When BaSr2Sb2 (P-3m1) is calculated with r2SCAN+rVV10, the highest phonon frequency ω_max is 162 cm-1, the highest zone-center longitudinal optical phonon frequency is 162 cm-1, the ⟨ωph⟩ is 92 cm-1, the Debye temperature from the first moment of the phonon density of states is 176 K, the widest gap in the phonon density of states is 0 cm-1 and the zero-point energy correction is 17.0 meV atom⁻¹.
When CuAl5Se8 (P-42m) is calculated with r2SCAN, the mean on-site interatomic force constant (IFC) for Cu is 59 N/m, the mean on-site interatomic force constant (IFC) for Al is 167 N/m and the mean on-site interatomic force constant (IFC) for Se is 138 N/m.
We ran r2SCAN and HSE06 on rutile-like cobalt(II) dicyanamide and found that its high-frequency dielectric constant is 2.87, its ionic part of the relative permittivity is 1.10, its real part of the refractive index is 1.69, its birefringence magnitude is 0.475, its sub-gap reflectivity R is 0.066 and its electronic polarizability is 14.4 Å³ per formula unit.
We ran r2SCAN on TiIrZnAl (F-43m) and found that its highest polar LO phonon frequency is 303 cm-1.
We ran r2SCAN on Ca3NF3 (Pm-3m, no. 221) (remark: without LO-TO splitting) and found that its highest-frequency Γ mode without LO–TO splitting is 378 cm-1.
When Hf6Al6N (Fd-3m) is calculated with r2SCAN, the mean on-site interatomic force constant (IFC) for Hf is 180 N/m, the mean on-site interatomic force constant (IFC) for Al is 141 N/m and the mean on-site interatomic force constant (IFC) for N is 159 N/m.
When IrPS (P213, no. 198) (at T = 600 K) is calculated with r2SCAN, the frequency at 50% cumulative lattice thermal conductivity for 100 nm grains is 104 cm-1 and the frequency at 90% cumulative lattice thermal conductivity for 100 nm grains is 171 cm-1.
We ran r2SCAN + spin-orbit coupling on In2GeSe4 (C2/m, no. 12) (remark: The undoped crystal's own electrons and holes change the coefficient by 10 μV/K or more up to 10¹⁹ per cm³ at 600 K and up to 10²⁰ at 900 K, and the second set's often at heavier doping and lower temperature too. Those values, of which some even have their sign reversed, hang on the gap, and on giving electrons and holes the same relaxation time. r2SCAN usually makes a gap too narrow. HSE06 gives these bands a gap of 0.56 eV) and found that its Seebeck coefficient at zero doping and T = 300 K is -106 uV/K, its Seebeck coefficient at zero doping and T = 600 K is -48 uV/K and its Seebeck coefficient at zero doping and T = 900 K is -33 uV/K.
When Bi2Sn2Te5 (P-3m1) is calculated with r2SCAN+rVV10, the Bi root mean square displacement (1D RMSD) at 0 K is 0.039 Å, the Sn root mean square displacement (1D RMSD) at 0 K is 0.046 Å and the Te root mean square displacement (1D RMSD) at 0 K is 0.041 Å.
We ran r2SCAN+U on CuCoAlO4 (P4122, no. 91) (at T = 300 K) and found that its phonon thermal conductivity is 29 W/(m·K), its isotopically pure lattice thermal conductivity is 29 W/(m·K), its lattice thermal conductivity at a grain size of 100 nm is 12 W/(m·K), its lattice contribution to the thermal diffusivity is 9.4 mm²/s, its heat capacity at constant volume (Cv) is 3.08 MJ/(m³ K) and its specific-heat-weighted anharmonic phonon linewidth in percent of frequency is 0.71.
When barium ruthenate (P3m1, no. 156) is calculated with r2SCAN (remark: without LO-TO splitting), the highest-frequency Γ mode without LO–TO splitting is 667 cm-1. When BaRuO3 (9-layer polytype, R-3m) is measured, the highest zone-centre phonon is 625 cm⁻¹ (single crystal, 300 K, Raman scattering).
We ran r2SCAN on NaTm(SO4)2 (P21/m) (at 300 K) and found that its third- to second-order force ratio F3/F2 in percent at classical thermal displacements is 12, its percent of heat-carrying phonon scattering due to four-phonon processes is 19 and its off-diagonal contribution to lattice thermal conductivity in percent is 18.